| Crystal | Symmetry | System | experiment | Method | Remark | Bulk modulus [GPa] |
|---|---|---|---|---|---|---|
| Al3PAs2 | I-4m2 | - | - | GFN1-xTB (tight binding) | - | 68 |
| Pb2SeTe | R-3m | on the lattice of Sn2SeTe | - | DFT-PBEsol | - | 68 |
| Lu₂O₃ | P-4m2 | - | Lu2O3 (Ia-3): bulk modulus = 161 GPa (powder, sonic resonance) | DFT (r2SCAN) | - | 128 |
| PbHfO₃ | Pm-3m | in the unit cell of PbTiO₃ | unstrained PbHfO3 (orthorhombic perovskite, Pbam): bulk modulus = 142 GPa | MACE-MPA-0 (machine-learned potential) | - | 285 |
| Cd₃Zn₃S₅Se | P3m1 | - | - | PET-OMat-S (machine-learned potential) | - | 57 |
| spinel ZnIn₂O₄ | Fd-3m | - | - | DFT (r2SCAN) | - | 157 |
| Al6AsSb5 | P3m1 | - | - | SevenNet-0 (machine-learned potential) | - | 52 |
| MnAu | Pm-3m | - | - | PET-OMat-S (machine-learned potential) | not the ground state | 104 |